Calculated properties

- HfRh2Cu (P4/mmm, No. 123): HSE12 DOS near E_F (about ±0.2 eV) 0.374 states/eV per atom, Fermi velocity averaged over the Fermi surface 5.867 10⁵ m/s
- YCuAg3Zn2 (Fmm2, No. 42): PET-OMat-S (machine-learned potential) volume 17.7 A^3/atom
- Cd4ZnHgSe6 (Cm, No. 8): r2SCAN+rVV10 formation energy -0.65 eV per atom
- Ti3Si4C7 (R3m, No. 160), +2% biaxial strain in (10-10), no Poisson relaxation: HSE06 calculated minimum direct energy gap 1.966 eV, E_strained − E_unstrained 13.79 meV/atom, mean in-plane stress σ_∥ (positive = tensile) 9.306 GPa
- hcp iron (P63/mmc, No. 194), [0001], [1-100] shear strain component = +2.25%: LDA (VWN) DOS near E_F (about ±0.2 eV) 1.199 states/eV per atom, Fermi velocity averaged over the Fermi surface 3.748 10⁵ m/s
- MgPtCuPb (F-43m, No. 216): HSE06 formation energy -0.31 eV per atom
- Li2HgSiS2Se2 (Fmm2, No. 42): LDA conduction-band effective mass 0.20 m_0
- Heusler TiRu2Al (Fm-3m): HSE06 formation energy -0.97 eV per atom
- InSn (P4/mmm, No. 123), -2% [100] uniaxial strain: LDA DOS near E_F (about ±0.2 eV) 0.496 states/eV per atom, Fermi velocity averaged over the Fermi surface 11.20 10⁵ m/s
- V2AlC MAX phase (P63/mmc), +3% uniaxial strain along [1-100]: PBEsol+DMFT largest long-lived d-shell local moment in the paramagnetic state 0.139 Bohr magnetons, largest instantaneous d-electron local moment 1.796 Bohr magnetons, quasiparticle mass renormalization 1.218
- PdAl (R-3m): HISS volume 14.1 A^3/atom
- barium telluride (Pm-3m, No. 221): rVV10 (remark: without LO-TO splitting) top zone-centre optical mode 70 cm⁻¹
- Mn2FeSn (F-43m, No. 216): HSE06 net magnetic moment μ 2.84 μB/atom; vs experiment: Mn2FeSn (alloy, P63/mmc): saturation moment per atom = 1.045 μB (5 K, neutron powder diffraction)
- ZrTi2Ru3 (P4/mmm, No. 123): optB88-vdW DOS near E_F (about ±0.2 eV) 0.302 states/eV per atom
- Zr7Au (P4/mmm, No. 123): HSE06 DOS near E_F (about ±0.2 eV) 1.014 states/eV per atom
- MgV2S4 (C2/m, No. 12): r²SCAN (remark: doubtful: a missing or small moment may come from starting with too little spin, or none) calculated E_gap 0.00 eV
- SrGe2P2 (C2/m, No. 12): optB88-vdW DOS near E_F (about ±0.4 eV) 0.083 states/eV per atom
- MgZnS2 (Cm): evGW@r2SCAN calculated E_gap 4.85 eV
- SrPt2Ga3 (P6/mmm, No. 191): SevenNet-l3i5 (machine-learned potential) bulk elastic modulus 87 GPa
- Zr2WTiSi4 (Pm, No. 6): PBEsol bulk elastic modulus 171 GPa
- RhPt2Zn4 (I4/mmm, No. 139): PBEsol volume 15.0 A^3/atom
- Ag2CuAl (Pmmm, No. 47): PBEsol ν_H 0.383, longitudinal wave velocity of the polycrystalline aggregate 4.430 km/s, speed of sound (shear waves, polycrystal) 1.927 km/s, elastic-constant Debye temperature T_D 263.4 K
- IrAg2In3 (P2/m): SCAN+rVV10 DOS near E_F (about ±0.2 eV) 0.368 states/eV per atom
- PbAgBi (P63mc, No. 186): PBEsol bulk elastic modulus 52 GPa
- AgInSe2 (R-3m), +1.5% biaxial strain in the (11-20) plane, other dimensions held: HSE06 E_strained − E_unstrained 4.127 meV/atom, mean in-plane stress σ_∥ (positive = tensile) 1.844 GPa
- La2AgIn3 (P3m1), at 6 GPa: PET-MAD-S 1.6 (machine-learned potential) lowest optical phonon frequency at Γ (imaginary shown as negative) 79.71 cm⁻¹
- ZrRuC (P-62m, No. 189): LAK (remark: doubtful: it includes the strain energy of another functional's geometry) formation energy -0.31 eV per atom
- MgRhSb (F-43m, No. 216): HISS (remark: without LO-TO splitting) top zone-centre optical mode 252 cm⁻¹
- RbNa2CuS2 (I4/mmm, No. 139): optB88-vdW calculated minimum direct energy gap 2.287 eV
- YRh2PtB (P4/mmm, No. 123): r²SCAN DOS near E_F (about ±0.2 eV) 0.053 states/eV per atom
- AuNiAgIn (F222, No. 22): MS-PBEl DOS near E_F (about ±0.4 eV) 0.508 states/eV per atom
- PbC2Si5 (Cm, No. 8): PBEsol DOS near E_F (about ±0.2 eV) 0.270 states/eV per atom